Calculated properties

* NbNiSi (No. 216), (110) face, 9.8 Å film: PBE+rVV10L computed energy band gap 0.00 eV
* Na6AsPS4Se4 (P1): HSE06+D3(BJ) computed energy band gap 2.02 eV
* SnGe2SeTe2 (No. 156): HSE06@PBE computed energy band gap 0.77 eV
* wurtzite GaN (No. 186), (11-20) face, 4.8 Å film: PBE0@PBE computed energy band gap 3.28 eV [lab value: bulk GaN (2H, P63mc): band gap 3.4 eV]
* Zr3O (No. 182): r2SCAN computed energy band gap 0.00 eV
* zinc-blende AlSb: MS2 computed energy band gap 1.55 eV [lab value: band gap 1.6 eV]
* MgFeClI3, sheet: HSE06 (remark: doubtful) computed energy band gap 2.58 eV
* ordered Sn0.5Ge0.5S0.5Se0.5 (No. 26), 2D sheet, 2 layers: PBE computed energy band gap 0.78 eV
* ordered BiSbSe1.5Te1.5 (No. 8): PBE0@PBE computed energy band gap 1.30 eV
* wurtzite InN (P63mc), (11-20) surface, 3.5 Å film: vdW-DF-cx computed energy band gap 1.29 eV [lab value: bulk InN (P63mc): band gap 0.7 eV (300 K, direct)]
* SnHfGeSiO8 (No. 3): r2SCAN computed energy band gap 2.95 eV
* zinc-blende ZnSe (F-43m), (110) surface, 8.0 Å film: GLLB-SC computed energy band gap 3.36 eV [lab value: bulk ZnSe (F-43m): band gap 2.58 eV (298 K)]